Compound & Symmetry & System & Functional & Remark & Result & measured \\
\hline
Heusler TiCo2Al & Fm-3m & +1% uniaxial strain along [110] & vdW-DF-cx & - & electronic density of states near the Fermi level (within about 0.2 eV) 0.545 states/eV per atom; ⟨v$_{F}$⟩ 2.889 10⁵ m/s; spin polarization around the Fermi energy 45.51 %; largest local magnetic moment (spin contribution) 0.519 μB & unstrained TiCo2Al (Fm-3m): ordered moment 0.35 μB (for Co) \\
LaInGaAl$_{2}$ & Cmcm, No. 63 & - & DFT-PBEsol & - & average distance from In to its 5 nearest neighbors 2.717 Å & - \\
Zr$_{3}$Bi$_{2}$ & R$\bar{3}$m, No. 166 & lattice fixed to that of Ti$_{3}$Bi$_{2}$ & DFT-r2SCAN & - & electronic density of states near the Fermi level (within about 0.2 eV) 0.447 states/eV per atom & - \\
MgScSi$_{2}$ & P4/mmm, No. 123 & lattice fixed to that of MgScGe$_{2}$ & HISS & doubtful & ⟨v$_{F}$⟩ 7.489 10⁵ m/s & - \\
strontium stannate & Cmcm, No. 63 & - & MACE-MPA-0 (machine-learned potential) & - & ω$_{max}$(Γ) of the simulation cell 649.0 cm⁻¹ & - \\
MgCd$_{2}$O$_{3}$ & P3m1, No. 156 & - & vdW-DF & - & mean atomic volume 16.1 A^3/atom & - \\
wurtzite beryllium sulphide & - & at a pressure of 8 GPa & PBEsol on HSE06 bands + SOC & doubtful & orientation-averaged electron mobility at 300 K 872.2 cm² V⁻¹ s⁻¹; electron mobility (⊥ c, 300 K) 696.5 cm² V⁻¹ s⁻¹; c-axis electron mobility at 300 K 1224 cm² V⁻¹ s⁻¹ & - \\
CoMn$_{3}$Ni$_{4}$ & P4/mmm, No. 123 & - & DFT-PBEsol & not the ground state & lattice constant a 2.424 Å; c lattice constant 14.29 Å; ρ 9.069 g/cm³; ⟨d$_{NN}$⟩ 2.424 Å; shortest Mn nearest-neighbour distance 2.424 Å; d$_{max}$ from Mn to its first coordination shell 2.480 Å & - \\
SnSi$_{5}$ & I$\bar{4}$m2, No. 119 & at a pressure of 3 GPa & DFT-r2SCAN & - & minimum optical phonon frequency ω$_{min}$ at the Γ point (imaginary modes negative) 88.40 cm⁻¹; Tr(κ$_{L}$)/3 at 300 K 50.45 W/(m·K); lattice thermal conductivity perpendicular to the c axis at 300 K 58.58 W/(m·K); orientation-averaged phonon thermal conductivity at 300 K for isotopically pure material 55.25 W/(m·K) & - \\
SrPb$_{5}$Te$_{6}$ & C2/m, No. 12 & - & DFT-PBEsol & - & formation energy from the elements -0.59 eV/atom & - \\
TiPtPd$_{2}$ & P4/mmm, No. 123 & lattice fixed to that of HfPtPd$_{2}$ & DFT-PBEsol & without LO-TO splitting & highest phonon wavenumber at q = 0 (without LO–TO splitting) 184 cm⁻¹ & - \\
InSn & P4/mmm, No. 123 & +1% [100] uniaxial strain & optPBE-vdW & doubtful: the k-mesh, or the interpolation on it, may be too coarse; without LO-TO splitting & highest phonon wavenumber at q = 0 (without LO–TO splitting) 82 cm⁻¹ & - \\